Computed values

formula	symmetry	case	method	remark	result	lab value
CrVO4-type InO4P	Cmcm	-	r2SCAN	-	calculated lowest direct bandgap 3.750 eV	-
AgBr	P42/mnm	-	r2SCAN	-	⟨ε∞⟩ 3.845; n_avg (long-wavelength limit, mean over directions) 1.961	AgBr (Fm-3m): refractive index 2.2 (at 10000 nm); AgBr (phase not stated): electronic permittivity 4.68 (at 5 K or lower)
hexagonal GaN	-	-	r2SCAN	-	lowest q = 0 optical phonon frequency ν_opt (minus sign if imaginary) 136.7 cm-1; average lattice thermal conductivity at 300 K 235.9 W m-1 K-1; phonon thermal conductivity perpendicular to the c-axis at 300 K 239.9 W m-1 K-1; c-axis lattice thermal conductivity at 300 K 228.0 W m-1 K-1; isotopically pure lattice thermal conductivity κ_pure at 300 K, averaged over x, y and z 326.3 W m-1 K-1	thermal conductivity 2 W/(cm K), or 200 W/(m K) (300 K), thermal conductivity 2 W/(cm K) (single crystal, 1e+18 carriers per cm³, in the basal plane, 298 K, n-type, laser flash), thermal conductivity 2 W/(cm K) (single crystal, 1e+18 carriers per cm³, along c, 298 K, n-type, laser flash)
trigonal As2B5InP4	P3m1	-	HSE06	doubtful: the cell is unstable against strain in DFT	elastic constant C11 282.5 GPa; elastic constant C12 63.88 GPa; elastic constant C13 7.52 GPa; elastic constant C33 60.60 GPa; elastic constant C44 -8.48 GPa	-
alpha-AlF3	R-3c	-	vdW-DF-C09	-	heat of formation -3.6 eV per atom	formation enthalpy -360.2 kcal/mol, or -3.905 eV/atom (single crystal, 298.15 K, solid-state galvanic cell emf)
monoclinic Hg2Mn2S3Te	Pm	constrained to the Pb2Mn2S3Te lattice	r2SCAN	-	highest spin moment of any atom 4.327 μB	-
monoclinic H3I3S3TiZr2	Cm	constrained to the Zr2TiS3H3Br3 lattice	optPBE-vdW	-	calculated lowest direct bandgap 1.568 eV	-
In4Al3P6Sb	Cm	-	r2SCAN	-	lowest q = 0 optical phonon frequency ν_opt (minus sign if imaginary) 55.64 cm-1	-
cubic NbNi5	F-43m	at 6 GPa	HSE06	-	cell volume per atom 11 A^3/atom	-
YAg5	F-43m	-	r²SCAN-L	-	heat of formation -0.1 eV per atom	-
cubic CuIn4	Pm-3m	-	PET-OMat-S (machine-learned potential)	-	G_Hill 6.39 GPa; VRH-averaged elastic modulus E 18.11 GPa; elastic constant C11 60.95 GPa; elastic constant C12 23.86 GPa; elastic constant C44 2.52 GPa; Poisson's ratio (Voigt–Reuss–Hill average) 0.417	-
orthorhombic AgCNO	Cmcm	-	MACE-MPA-0+D3(BJ) (machine-learned potential)	-	cell volume per atom 16 A^3/atom	-
MnS2	P-3m1	-	LDA	doubtful	heat of formation -0.6 eV per atom	MnS2 (hauserite, Pa-3): formation enthalpy -223.8 kJ/mol (298.15 K)
β-cristobalite-type GeO2	I-42d	biaxial ε∥ = +2%, (001) plane	PET-OMat-S (machine-learned potential)	-	average lattice thermal conductivity at 300 K 15.56 W m-1 K-1; phonon thermal conductivity perpendicular to the c-axis at 300 K 17.61 W m-1 K-1; c-axis lattice thermal conductivity at 300 K 11.48 W m-1 K-1; isotopically pure lattice thermal conductivity κ_pure at 300 K, averaged over x, y and z 15.90 W m-1 K-1	GeO2 (P42/mnm): thermal conductivity 52.9 W/(m K) (film, 1100 nm, along c, 300 K, time-domain thermoreflectance)
wurtzite ZnO	P63mc	-1.5% biaxial strain in the (10-10) plane	rev-vdW-DF2	-	calculated lowest direct bandgap 0.733 eV	unstrained ZnO (wurtzite, P63mc): band gap 3.35 eV (300 K, direct)
cubic CsCu	Pm-3m	-	sX-LDA	-	calculated electronic band gap 0.0 eV	-